La5Si3 (I4/mcm): calculated and measured properties

Lattice constant a: calculated: LDA 7.869 Å; rVV10 8.06 Å; PBE0 8.021 Å; LAK 8.103 Å; HSE06 8.007 Å; PBEsol 7.923 Å; vdW-DF3-opt2 7.968 Å; PBE 8.014 Å; rev-vdW-DF2 7.978 Å; revPBE+D3 7.892 Å; r2SCAN+D4 8.015 Å; AM05 7.92 Å; HSEsol 7.959 Å; r2SCAN 8.029 Å | measured: 7.976 Å (diffraction); 7.95 Å (Cr5B3 type); 7.953 Å (Cr5B3 type)
Volume: calculated: r2SCAN+D4 28.01 Å³/atom; r2SCAN 28.32 Å³/atom; HSE06+D3 26.16 Å³/atom; revPBE+D3 26.25 Å³/atom; PET-OMat (a learned potential that was trained on PBE), at its own relaxed structure and not DFT's 27.93 Å³/atom; PBE0 28.02 Å³/atom; PBE 27.93 Å³/atom; PBEsol 26.6 Å³/atom; RPBE 28.82 Å³/atom; BLYP 29.86 Å³/atom; LDA 25.89 Å³/atom; HSE06 28.19 Å³/atom; B3LYP 29.43 Å³/atom; PET-MAD-S 1.6 (machine-learned potential) 27.43 Å³/atom | measured: 28.05 Å³/atom (diffraction)